DFT results

Crystal, Symmetry, System, Theory, Calculated lowest direct bandgap [eV], observed
Li3Sb, Fm-3m, -1.6% uniaxial strain along [110], HSE06@PBE, 3.227, "Li3Sb (Fm-3m): smallest direct gap = 3.1 eV (film, optical)"
brucite (MgH2O2), -, at 1.5 GPa, HSE06@PBE, 6.652, -
B3 BeSe, -, +1.5% uniaxial strain along [111], r2SCAN, 4.841, "unstrained BeSe (zincblende, F-43m): smallest direct gap = 5.5 eV (direct gap at zone centre)"
B1 CaSe, -, +3% uniaxial strain along [001], PBE, 2.954, unstrained CaSe (Fm-3m): smallest direct gap = 4.9 eV
zincite (ZnO), -, -, GW (G₀W₀@LDA), 2.236, "band gap = 3.3 eV (adamantine, 300 K)"
cubic ZnTe, -, -1% biaxial strain in the (001) plane, WC, 1.215, unstrained ZnTe (F-43m): band gap = 2.26 eV (bulk)
chalcopyrite Ga2PAs, -, -, HSE06, 2.130, "GaP0.5As0.5 (alloy, F-43m): smallest direct gap = 2.04 eV (polycrystal, 1e+17 carriers per cm³, 300 K, electroreflectance)"
hexagonal Li3P, P63/mmc, -1% biaxial strain in the (0001) plane, PBEsol+D3, 2.013, -
zinc-blende CdSe, F-43m, -1.6% uniaxial strain along [001], HSE06@PBE, 1.333, "unstrained CdSe (zincblende, F-43m): band gap = 1.7 eV (300 K)"
orthorhombic AgK2P, Cmcm, -, PBEsol0, 2.448, -
rhombohedral GaBP2, R3m, +3% biaxial strain in the (0001) plane, LDA, 0.971, -
wurtzite AlN, P63mc, -, HSE06+D3(BJ), 5.541, "band gap = 6.2 eV (2H, 300 K)"